Simulation summary

La2Lu2SiGeO (Cmmm) / GGA-PBEsol / V/N 22 A^3/atom
P2-NaCoO$_{2}$ (P6$_{3}$/mmc) / r²SCAN / V/N 9 A^3/atom
SrLa$_{2}$Nb$_{2}$O$_{9}$ (I4/mmm) / r²SCAN / V/N 14 A^3/atom
HfFeAl$_{5}$ (P4/mmm), -3.6% biaxial strain in the (110) plane / GGA-PBEsol / V/N 15 A^3/atom
IrCuAl$_{2}$ (Cmme) / r²SCAN / V/N 13 A^3/atom
Cs2CaClI3 (Immm) / PET-OMat-S (machine-learned potential) / V/N 48 A^3/atom
C16H11ClO (P1), +1% biaxial strain in the (001) plane / r2SCAN+D3(BJ)-ATM / V/N 10 A^3/atom [expt.: unstrained C16H11ClO (P1): volume = 10.22 Å³/atom (100 K, diffraction)]
CdHgZn$_{4}$Se$_{6}$ (P3m1) / r²SCAN / V/N 25 A^3/atom